Compound; Symmetry; Case; Method; Remark; Result; experimental value
In2ScYN4 (11-20) surface; R-3m; 6.7 Å slab; DFT-LDA; -; ionization potential 4.39 eV; -
α-ThSi2-type LaSi2 (100) surface; I41/amd; 4.3 Å slab; r²SCAN+SOC; doubtful; average DOS within approximately ±0.2 eV of the Fermi level 0.239 states/eV per atom; -
InGaSe2; Cm; -; r²SCAN+D3(BJ); -; average spacing between neighboring layers 4.745 angstrom; -
Na3Ag2Cl5; C2/m; (100) surface, 5.7 Å film; DFT (PBE); -; surface energy γ 0.36 J m-2; -
KSbS2; C2/c; -; DFT (PBE); -; minimum nearest-neighbour distance 2.459 angstrom; -
Ga6TeSe3S2; Cm; ultrathin sheet, 2 ML; HSE06@PBE; -; computed bandgap energy 2.18 eV; -
cubic TiBaO3; Pm-3m; -; PET-MAD-S 1.6 (machine-learned potential); -; B_0 169 GPa; bulk modulus 200 GPa (cubic perovskite)
ZnCd3Se4; I-42m; sheet, 3 layers; PBE+D3(BJ); -; computed bandgap energy 1.16 eV; -
ordered Hf0.5Zr0.5Se2 (010) surface; P21/m; 7.9 Å slab; r2SCAN meta-GGA; -; electron affinity 4.37 eV; -
beta-AgLi; Pm-3m; -; DFT (PBE); -; mean atomic volume 16.0 Å³/atom; volume 15.90 Å³/atom (diffraction)
L12 PtNi3; Pm-3m; (111) surface, 4.2 Å film; DFT-LDA; -; work function Φ 5.58 eV; -
SnTiSi2O8; Immm; Sb atom occupying a Si lattice site, 1 out of 6; HSE06 hybrid DFT; doubtful; "net magnetic moment of the simulation cell (spin only) 0.000 Bohr magnetons; largest on-site spin moment 0.004 Bohr magnetons"; -
PbSi9; R3m; -; DFT-LDA; doubtful: it includes the strain energy of another functional's geometry; formation energy 0.15 eV/atom; -
MgO; Fm-3m; (110) surface, 15.0 Å film; MS2; doubtful: it includes the strain energy of another functional's geometry; surface energy γ 2.40 J m-2; MgO (Fm-3m): mean surface energy 1 J/m² (298 K, in vacuum)
ordered Hf0.75Zr0.25Se2; -; ultrathin sheet; DFT (PBE); -; formation energy -1.35 eV/atom; -
ordered Mg0.5Zn0.5O; P3m1; neutral Zn vacancy, relative to the pure elements, supercell of 36 atoms; MS2; doubtful: it includes the strain energy of another functional's geometry; formation energy 5.58 eV; -
ZnMgSi2N4; Pc; neutral Mg vacancy, 32-atom supercell; DFT (PBEsol); -; "net magnetic moment of the simulation cell (spin only) 2 Bohr magnetons; largest on-site spin moment 0.258 Bohr magnetons"; -
ordered Ge0.25Si0.75; P3m1; -; r2SCAN meta-GGA; -; mean atomic volume 20.7 Å³/atom; -
Ga2AlIn9N12; P31m; -; GFN1-xTB (tight binding); -; "Hill-averaged shear modulus G_H 31.49 GPa; aggregate Young's modulus Y (VRH) 83.65 GPa; highest phonon frequency at q = 0 for the cell used in the calculation 488.6 cm^-1; enthalpy of mixing ΔH_mix from the P3m1 end members In3AlN4 and In3GaN4 -7.592 meV/atom"; -
TiHfN2Br2; P21/m; -; optB88-vdW; doubtful; average electron effective mass 0.52 m_0; -
AlIn5WO12; P1; -; r2SCAN meta-GGA; doubtful; reciprocal of the direction-averaged inverse hole effective mass 3.105 m_0; -
1T-SnSSe; -; -; LDA (VWN); -; computed bandgap energy 0.58 eV; SnSSe (alloy, P-3m1): band gap 1.59 eV (nanostructure, diffuse reflectance)
NiPtV (010) surface; Imm2; 9.1 Å slab; DFT (PBE); -; work function Φ 4.56 eV; -
monoclinic InSe; -; ultrathin sheet, 3 ML; HSE06@PBE; -; computed lowest direct band-gap energy E_dir 2.010 eV; bulk InSe (rhombohedral, R3m): smallest direct gap 1.35 eV